First-principles data

vdW-DF3-opt2 predicts that tetragonal PtHg2 in P4/mmm has a longitudinal wave velocity v_l of 3.01 km s⁻¹, a transverse elastic wave velocity of 1.37 km s⁻¹ and a Debye temperature (Θ_D) of 159 K. In the lab, PtHg2 (P4/mmm) shows a Debye temperature of 167 K (tetragonal, from recoil-free fraction, two-phase HgPt + Hg2Pt sample, 199Hg Mössbauer spectroscopy).
PBE+D3 gives B2 HfRu in Pm-3m an a of 3.219 angstrom. In experiments on HfRu (Pm-3m), a = 3.233 Å (diffraction).
HSEsol gives tetragonal AgGaS2 (remark: the highest of several in any direction) a ν_LO(Γ) of 404 1/cm.
an optimally tuned hybrid with spin-orbit coupling predicts that monoclinic Hg3Se2Br2 in C2/m (after r2SCAN+rVV10 structural relaxation) has a theoretical direct band gap of 3.15 eV. Measurements on it find a band gap of 2.22 eV (direct).